formula	space group	case	expt.	functional	remark	volume [Å³/atom]
MgAu4As2	P4_2/mnm	-	-	r2SCAN meta-GGA	doubtful: it relaxed to a cell whose proportions differ from the given one's by over 8%	21.0
ordered Ta0.5Nb0.5N	Imm2	-	-	PET-MAD-S 1.6 (machine-learned potential)	-	10.8
TiPdGe	P-62m	+2% uniaxial strain along [1-100]	unstrained TiPdGe (P-62m): volume = 15.52 Å³/atom (293 K, diffraction)	r2SCAN meta-GGA	-	15.6
CuSnBi	I4mm	-	-	r2SCAN+rVV10	-	23.1
D019 MoIr3	-	-1% biaxial strain in the (0001) plane	unstrained MoIr3 (P63/mmc): volume = 14.29 Å³/atom (diffraction)	MACE-MPA-0 (machine-learned potential)	-	14.3
BaCu2P2	I4/mmm	-	-	r2SCAN meta-GGA	-	19.2
Pb2YSbO6	Fm-3m	-	Pb2YSbO6 (C2/c): volume = 14.33 Å³/atom (300 K, diffraction)	MACE-MPA-0 (machine-learned potential)	-	14.9
VMoSiC3	P3m1	-	-	PET-MAD-S 1.6 (machine-learned potential)	-	11.5
RbCr5S8	C2/m	+1% biaxial strain in the (001) plane	unstrained RbCr5S8 (C2/m): volume = 18.40 Å³/atom (diffraction)	r2SCAN meta-GGA	-	19.3
Ti4ZrC2Se	P-6m2	-	-	DFT (PBEsol)	-	14.1
Cs2InBiI6	Fm-3m	+3% biaxial strain in the (111) plane	-	DFT-LDA	-	45.8
Fe2Pt2Ni3	Cmmm	-0.5% uniaxial strain along [100]	-	PET-OMat-S (machine-learned potential)	-	12.3
Pb2MgSe3	Immm	+3% biaxial strain in the (001) plane	-	r2SCAN meta-GGA	-	27.7
cadmium metaniobate (CdNb2O6)	C2/m	-3.6% biaxial strain in the (001) plane	-	DFT-LDA	-	12.4
RuNi3Al4	P4/mmm	-	-	HSE06 hybrid DFT	-	12.1
Rh5PtNi4	P3m1	-1.2% uniaxial strain along [0001]	-	SevenNet-0 (machine-learned potential)	-	13.3
In4BAs3Sb2	R3m	-	-	r2SCAN meta-GGA	-	27.8
Ta2HfGe3C6	P3m1	-	-	MACE-MPA-0 (machine-learned potential)	-	13.4
SnGe2SeTe2	Cm	-	-	PET-OMat-S (machine-learned potential)	-	28.7
stannite copper zinc germanium selenide	I-42m	+2% biaxial strain in the (100) plane	unstrained Cu2ZnGeSe4 (I-42m): volume = 21.73 Å³/atom (diffraction)	r2SCAN meta-GGA	-	22.1
famatinite Cu3SbS4	I-42m	-0.8% uniaxial strain along [110]	unstrained Cu3SbS4 (I-42m): volume = 19.49 Å³/atom (diffraction)	r2SCAN meta-GGA	-	19.3
chalcopyrite-type zinc tin antimonide	-	-3% biaxial strain in the (110) plane	-	MACE-MPA-0 (machine-learned potential)	-	31.2
Y2TaNbSn2	P-4m2	-	-	HSE03	-	23.8
MoFeIr2	P4/mmm	+1.2% uniaxial strain along [001]	-	r2SCAN meta-GGA	-	13.6
W3TiSe8	P-6m2	-	-	GFN1-xTB (tight binding)	-	18.7
Sr2MgS3	P-3m1	-	-	HSE06 hybrid DFT	-	23.9
Ta2ReS4Se2	P3m1	-	-	r2SCAN+D3(BJ)	-	20.2
Na2CdSiSe4	I-42m	-	-	DFT (PBEsol)	-	27.7
LiAu2F4	Fd-3m	-	-	DFT (PBEsol)	-	14.0
Nb2Ru3Sn2	R3m	-	-	DFT (PBEsol)	-	17.2
Ruddlesden–Popper Li2SrNb2O7	I4/mmm	-	volume = 11.76 Å³/atom (diffraction)	DFT (PBEsol)	-	11.7
Y4Zn3In	R-3m	+2% biaxial strain in the (11-20) plane	-	r2SCAN meta-GGA	-	24.3